vdW-DF-cx gives tetragonal BTO (-0.5% [001] uniaxial strain) (remark: doubtful) a directionally averaged hole effective mass (harmonic mean) of 1.148 m0.

DFT (LDA) gives h-BN (P63/mmc) (+2% uniaxial strain along [1-100], other dimensions held) (remark: doubtful) a directionally averaged hole effective mass (harmonic mean) of 0.909 m0.

rVV10 predicts that Sr2ScNbO6 (I4/m) (remark: doubtful) has a directionally averaged hole effective mass (harmonic mean) of 2.147 m0.

DFT-r2SCAN predicts that calcium orthogermanate (Ca2GeO4) (P2_1/c, No. 14) (remark: doubtful) has a directionally averaged hole effective mass (harmonic mean) of 7.433 m0.

DFT-PBE predicts that Li4AgCl5 (R-3m, No. 166) has a directionally averaged hole effective mass (harmonic mean) of 2.869 m0.

revPBE predicts that Y2Sc2AlN5 (Cm, No. 8) has a directionally averaged hole effective mass (harmonic mean) of 0.542 m0.

DFT (LDA) predicts that CsPbBr3 (Amm2) (-1.2% uniaxial strain along [010]) has a directionally averaged hole effective mass (harmonic mean) of 0.206 m0. When unstrained CsPbBr3 (Pnma) is measured, the hole mass is 0.24 m_e (single crystal, angle-resolved photoelectron spectroscopy).

r2SCAN+D3(BJ)-ATM gives B1 potassium fluoride (-1% [001] uniaxial strain) (remark: doubtful) a directionally averaged hole effective mass (harmonic mean) of 2.820 m0.